Calculations on an O atom (bonded to 1 Ga and 3 Zn; 3.75 Å from the defect) at interstitial H (charge -1; as a hydroxyl; nearest metals Ga at 2.4 Å, Zn at 2.5 Å, In at 3.1 Å, Ga at 3.4 Å and Zn at 3.6 Å) in reduced-density amorphous InGaZnO4 (ρ = 5.53 g cm⁻³) with HSE06 on r²SCAN geometries (remark: such values missed their lab check; a learned potential made the glass; metals trap two of the electrons, and in HSE06 such forms are almost never as stable as charge +1; includes a lasting rearrangement of the glass) yield a C_Q(¹⁷O) of -2.37 MHz. With transition-state theory on r²SCAN+rVV10, we obtain for the etch step (*N)2SiF2 + COF2(g) → (*N)SiF3 + *N(COF) (COF2 breaking the Si-N back bond; once the site has reacted with 1 HF) on a-Si3N4 slab carrying 4.3 F and 4.3 NH per nm² of surface (at the Si that starts bonded to F at 1.58, F at 1.58, N at 1.72 and N at 1.74 Å, whose 1.72 Å bond breaks, 1.16 nm² cell) (remark: this method missed its lab check on barriers; its edge-sharing tetrahedra may be unusually reactive; one patch of a glass that a learned potential made; one site of one small amorphous model; the surface is metastable, as it has a lower form) a log base 10 of the number of barrier crossings per second per open site from the gas at 25 °C and 1 Torr of -8.0, a log base 10 of the number of barrier crossings per second per open site from the gas at 250 °C and 1 Torr of -4.6, a log base 10 of the number of barrier crossings per second per open site from the gas at 600 °C and 1 Torr of -2.6, a log10 of the forward rate constant (s⁻¹) at 25 °C, starting from the adsorbed reactant of -4.2, a log10 of the forward rate constant (s⁻¹) at 250 °C, starting from the adsorbed reactant of 2.1 and a log10 of the forward rate constant (s⁻¹) at 600 °C, starting from the adsorbed reactant of 5.4. Calculations on (Sr, Ti) co-doped layered hexagonal GaN with 12.5% Sr and 12.5% Ti on the cation sites, layers held flat (stress-free, one quasi-random Ga36Sr6Ti6N48 cell) with HSE06 on r²SCAN+rVV10 geometries (remark: not checked against measurements) yield a valence band top measured from that of the wurtzite phase, using anion alignment of -0.09 eV and a lowest unoccupied level relative to that of the wurtzite phase, aligned at the anions of -0.11 eV. Calculations on a surface Al atom (bonded to 6 Ru and Al, and to F of the adsorbate; 0.1 Å above the adsorbate-free surface's top heavy atom) beside reacted WF6 (split into F4W (on Al and Ru) and 2 × F (on Al and Ru)) on bare (110) face of RuAl (coverage 1.00 per nm²) with r²SCAN+rVV10 (remark: other products may be lower) yield a minimum Al–Ru bond length of 2.54 Å, a longest Al–Ru bond of 2.68 Å, a d(Al–Al) of 2.93 Å and an Al–F bond length to the adsorbate of 1.96 Å. Calculations on zinc blende Al0.67Sc0.33N co-doped with 2.08% Mg and 2.08% Ti on the cation sites (stress-free, one quasi-random Al30Sc16TiMgN48 cell) with HSE06 on r²SCAN+rVV10 geometries (remark: not checked against measurements) yield an energy relative to the wurtzite phase of 115.4 meV per formula unit. Calculations on a Br atom (bonded to Br) of intact adsorbed Br2 on Ir(111), with a quarter layer of O in fcc hollows (2×2) (coverage 0.98 per nm²) with r²SCAN+rVV10 (remark: at best metastable, as a reacted form is lower) yield a d(Br–Br) of 2.49 Å and a vertical offset Δz from the highest non-H atom of the pre-adsorption surface of 2.8 Å. Calculations on the dissociation step *Si(CH3)2(OH) → *Si(CH3)2 + *OH on the (0001) facet of Ru with RPBE//rev-vdW-DF2 yield an ETS − EIS, with the adsorbed reactant as initial state of 0.85 eV. Calculations on an Na atom dissolved interstitially in amorphous MgAl2O4 (charge +1, Fermi level at mid-gap, mean over cells' lowest sites) with DD-PBE0 on r²SCAN geometries (remark: not checked against measurements; a learned potential made the glass) yield a formation energy with μ_Na set to the energy of an isolated Na atom of -2.92 eV. Calculations on NH2* + O* → NH* + OH* on NiAl(110) (Al/Ni termination) with r²SCAN+rVV10//rev-vdW-DF2 (remark: not checked against measurements) yield a surface reaction energy ΔE, each adsorbate in its own cell of 0.13 eV. Calculations on the reaction SiHCl3(g) → SiCl3* + H* (dissociative adsorption; SiCl3 goes to the Ge atom and H to the Si atom) at neighbouring atoms of two dimers in one row (bare Si and bare Ge) on bare Si(001)-2×1 surface (2.36 nm² cell) with transition-state theory on r²SCAN+rVV10 (remark: this method missed its lab check on barriers; the path was followed in a higher electronic state) yield a decadic logarithm of the rate per available site in 1/s, from the gas phase over the barrier, at 1 Torr and 400 °C of 1.1, a decadic logarithm of the rate per available site in 1/s, from the gas phase over the barrier, at 1 Torr and 600 °C of 1.2, a decadic logarithm of the rate per available site in 1/s, from the gas phase over the barrier, at 1 Torr and 800 °C of 1.3, a decadic logarithm of the rate per available site in 1/s, from the gas phase over the barrier, at 1 Torr and 1000 °C of 1.4, a base-10 logarithm of the rate constant (s⁻¹) at 400 °C, with the adsorbed state as the initial state of 9.3 and a base-10 logarithm of the rate constant (s⁻¹) at 600 °C, with the adsorbed state as the initial state of 9.9. With ωB97X-D3(BJ), we obtain for the metathesis reaction MoO2F2 + SiH2Cl2 → MoO2ClF + SiH2ClF in the gas phase a r_Mo–Cl (new bond in product 1) of 2.24 Å, a Mo–Cl Mayer bond order in the first product (new bond) of 0.99, a Mo Hirshfeld charge (first product) of 0.99 e, a r_Si–F (new bond in product 2) of 1.59 Å, a Mayer bond order between the newly bonded Si and F atoms in the second product of 1.11 and a q(Si) (Hirshfeld, second product) of 0.44 e. With DFT-LDA, we obtain for polar orthorhombic (Pca21) Hf0.5Zr0.5O2 with Pb on 6.25% of the cation sites and compensating vacancies on 3.12% of the O sites (stress-free, one quasi-random Hf15Zr15Pb2O62 cell) an average clamped static dielectric constant of 23.8, a static relative permittivity εr along the long axis a at constant strain of 21.7, a low-frequency dielectric constant along [010], clamped cell of 24.5 and a static dielectric constant parallel to the polarization axis c at constant strain of 25.1. With r²SCAN, we obtain for GaN (gallium nitride) [P63mc] (wurtzite structure, in compression along [10-10], other stresses relaxed) an energy increase ΔE over the unstrained state at 0.8% compressive strain of 0.7 meV per atom, an energy increase ΔE over the unstrained state at 2% compressive strain of 4.4 meV per atom, an energy increase ΔE over the unstrained state at 4% compressive strain of 17.5 meV per atom, an energy increase ΔE over the unstrained state at 6% compressive strain of 39.4 meV per atom, an energy increase ΔE over the unstrained state at 8% compressive strain of 69.8 meV per atom and an energy increase ΔE over the unstrained state at 10% compressive strain of 108.4 meV per atom. With r²SCAN on r²SCAN+rVV10 geometries, we obtain for the bare Ta(110) slab a vacuum work function of 4.89 eV. With r²SCAN+rVV10, we obtain for Ca (single atom) / free-standing pristine hexagonal SiO2 bilayer (where it lands, in a periodic sheet of 84 atoms) a HOMO energy relative to the vacuum level on the atom's side of -2.99 eV and an ε_LUMO relative to E_vac on the atom's side of -2.35 eV. With a collision-limit estimate on CCSD(T)//PBE0-D3(BJ) with Lindemann falloff, we obtain for the gas-phase reaction CH3C(CH3)C(CH3)CH3 → CH3C(CH2)C(CH3)CH3 + H (remark: not checked against measurements) a decadic logarithm of the maximum rate coefficient in s⁻¹ at 300 °C in 100 Pa of N2 of -15.6. Calculations on a H dopant on an O site (HO) in HfZrO4 (HZO) [P21] (an ordered alloy, on the 2a site with 2 Zr + 1 Hf + 1 O neighbours at a mean 2.21 Å) with HSE (remark: this charge state isn't settled) yield a nearest-neighbour H–Zr distance, charge state -2 of 1.99 Å, a distance of the H atom from the lattice site, charge -2 of 0.48 Å, a nearest-neighbour H–Zr distance, charge state -3 of 1.89 Å and a distance of the H atom from the lattice site, charge -3 of 0.75 Å. Calculations on the band of the twist of CH2 bonded to two C (mixed with the wag of CH2 bonded to C and Si; one mode per cell) at the reacting site after the step O-H* + Si(nPr)(OMe)3 → O-Si(nPr)(OMe)2* + MeOH on OH-terminated α-cristobalite SiO2(101) with 4.9 single Si-OH groups per nm² (1.6 nm² cell) with r²SCAN+rVV10 (remark: not checked against measurements; the product may have lower forms) yield an IR intensity per cell with the field normal to the surface of 1.0 km/mol. With r²SCAN + a Boltzmann size-effect model, we obtain for ScOs2 [P63/mmc] ((10-11) top surface, current in that plane and perpendicular to [-12-10], single crystal with fully diffuse surfaces) (remark: not checked against measurements; its bulk resistivity comes from a calculation that missed its lab check; the mean free path is too short for Boltzmann transport to be reliable) a film resistivity ρ at t = 5 nm, T = 295 K of 61.4 μΩ-cm, a film resistivity ρ at t = 10 nm, T = 295 K of 55.9 μΩ-cm and a film resistivity ρ at t = 20 nm, T = 295 K of 53.4 μΩ-cm. With r²SCAN+rVV10, we obtain for the reaction OH* + MeSO3H → O3SMe* + H2O (MeSO3H = methanesulfonic acid) on non-crystalline HfO2 with 6.7 surface OH groups per square nanometer (1.19 nm² cell) (remark: not checked against measurements; one patch of a glass that a learned potential made; other bonds change too) an overall energy change of reaction from isolated reactants to isolated products of -0.12 eV and a desorption energy E_des of the gas-phase product of 2.03 eV. Calculations on cleavage through a sheet of interstitial N in the (111) plane of Cu (copper) [Fm-3m] (4.52 N per nm² or 1 per 4 primitive cells of the plane, neutral cell, cut between atomic planes 2.06 Å apart) with RPBE on rescaled r²SCAN geometries (remark: not checked against measurements) yield a change in unrelaxed cleavage energy per N atom with respect to the pristine crystal of -0.26 eV, a maximum traction under rigid separation (estimated at the r2SCAN peak-traction opening) of 17.2 GPa and a relative change in cohesive strength vs. the pure crystal (estimated at the r2SCAN peak-stress separation) of -0.7 %. With r²SCAN-D4//ωB97X-D3(BJ), we obtain for the gas-phase dissociation SiMe2(OiPr) → SiMe2 + OiPr (remark: not checked against measurements) a 0 K bond dissociation energy of 3.93 eV. With r²SCAN+rVV10//rev-vdW-DF2, we obtain for the reaction SiBrCH3* → CH3* + SiBr* on Si-terminated tetragonal MoSi2(112) (remark: not checked against measurements; the surface itself rearranges) a surface reaction energy ΔE, each adsorbate in its own cell of -0.17 eV. With rev-vdW-DF2, we obtain for the reaction AlBrCl* → AlBr* + Cl* on Al-terminated Al3Ti(110) (remark: this method puts whole depositions too far uphill) a surface reaction energy ΔE, each adsorbate in its own cell of 0.37 eV. Calculations on LiIrIn2 [Fm-3m] with GGA-PBEsol yield a lattice parameter along the a axis of 6.446 Å. In experiments on LiIrIn2 (Fm-3m), a = 6.464 Å (diffraction). With B2GP-PLYP-D3(BJ)//ωB97X-D3(BJ), we obtain for the gas-phase dissociative ionization e⁻ + AlMe(OH) → Al(OH) + CH3⁺ + 2 e⁻ (remark: not checked against measurements) a thermochemical threshold Eth(0 K) of 11.16 eV. Calculations on the reactant complex (RC) of the oxidative addition RhCl(PF3)2(g) + CH3CH2I(g) → Rh(C2H5)ClI(PF3)2(g) (singlet) with ωB97X-D3(BJ) yield an entropy difference ΔS vs. free reactants (298 K, 1 bar) of -176.8 J/(mol K) and a sum of Hirshfeld atomic charges Σq over the fragment from reactant 1 of -0.24 e. With optB88-vdW//rev-vdW-DF2, we obtain for CH3NH2/Co(0001) (remark: the same calculation in rev-vdW-DF2 missed its lab check) an adsorption energy ΔE_ads (exothermic negative) of -1.09 eV and an E_form (ref. CH4(g), NH3(g), H2(g)) of -0.06 eV. With GGA-PBEsol, we obtain for Sb_4 cluster on the clean distorted cubic TaN(100) surface (lowest form found, unreacted with the surface) (remark: the same calculation in r2SCAN+rVV10 missed its lab check; a soft, vacancy-free slab, unlike the real crystal) an energy gain per atom on clustering of isolated adatoms (positive if clustering is favorable) of 0.38 eV, a reaction energy for cluster(N) → cluster(N−1) + isolated adatom, all adsorbed of 0.64 eV, an E_bind per atom, free-atom reference (positive = stable) of 3.63 eV and an energy to split into supported clusters of 2 and 2 atoms of 0.60 eV. Calculations on polar orthorhombic (Pca21) HfO2 with Y on 3.12% of the cation sites and Nb on 3.12% of the cation sites (stress-free, one quasi-random Hf30YNbO64 cell, uniform polarization reversal with oxygen crossing the cation planes, through Pbcm) with HSE06 on r²SCAN+rVV10 geometries (remark: not checked against measurements) yield a ferroelectric switching energy barrier of 193.0 meV per formula unit. Calculations on the Si-terminated fluorite NiSi2(111) / 7 atomic planes of Ta-terminated rock-salt TaN(111) / Si-terminated fluorite NiSi2(111) junction (listed from the bottom up, matched at 3:4:3 surface cells, strained by up to 3%, each crystal's close-packed rows turned from the last one's by 30° then 30°, the two leads aligned) with PBEsol + Landauer transport (remark: the same calculation in r2SCAN missed its lab check on sharp joins of pure metals; an idealized interface) yield a RA of 4.19 fΩ m², a mean probability of electron backscattering at the interface of 75.6 % and an areal Landauer conductance of 0.1804 ×10¹⁵ S/m². With r²SCAN+rVV10, we obtain for a surface O atom (bonded to 2 Al, and to Hf of the adsorbate; accepting an H bond from O; level with the adsorbate-free surface's top heavy atom) beside the adsorbed product of the step O-HfCl3* + H2O → O-HfCl2(OH)* + HCl (earlier: HfCl4 binds at O-H and loses Cl as HCl) on hydroxylated α-Al2O3(0001) (15.3 bridging OH/nm²) (coverage 0.73 per nm²) (remark: the product may have lower forms) a minimum O–Al bond length of 1.82 Å, a longest O–Al bond of 1.94 Å, an O–Hf bond length to the adsorbate of 1.98 Å and a r(H···A) as hydrogen-bond acceptor from O–H of 2.20 Å.